Crystal & Space group & Case & Theory & Remark & Result & measured \\
\hline
wurtzite ZnTe & P63mc & -2% uniaxial strain along [0001] & PET-OMat-S+D3(BJ) (machine-learned potential) & without LO-TO splitting & top optical phonon 192 cm-1 & unstrained ZnTe (zinc blende, F-43m): highest zone-centre phonon 177 cm⁻¹ (single crystal, 300 K, off-resonance Raman) \\
ThSb$_{2}$ & P4/nmm & - & BLYP & - & energy of formation -0.75 eV/atom & - \\
GaS & P-6m2 & -1.5% equibiaxial strain in (0001) & PBE+D3(BJ) & - & strain normal to the (0001) plane 0.760 % & - \\
AsSbSe$_{3}$ & - & isolated sheet & SevenNet-l3i5 (machine-learned potential) & - & energy of formation -0.17 eV/atom & - \\
Al$_{3}$P$_{2}$As & P3m1 & - & LDA & without LO-TO splitting & top optical phonon 439 cm-1 & - \\
Fe$_{2}$Co$_{4}$PbSi & R-3m & - & LDA & - & density of states within about 0.2 eV of the Fermi level 0.683 states/eV per atom; spin polarisation near the Fermi level -23.87 %; largest spin moment on one atom 2.612 μB & - \\
In$_{4}$Se$_{3}$S & R3m & -1.6% equibiaxial strain in (0001) & PBE+D3(BJ) & - & calculated smallest direct gap 0.508 eV & - \\
ordered Ga$_{0.5}$In$_{0.5}$AlO$_3$ & P$\bar{3}$m1, trigonal & - & PBEsol & - & bulk modulus 205 GPa & - \\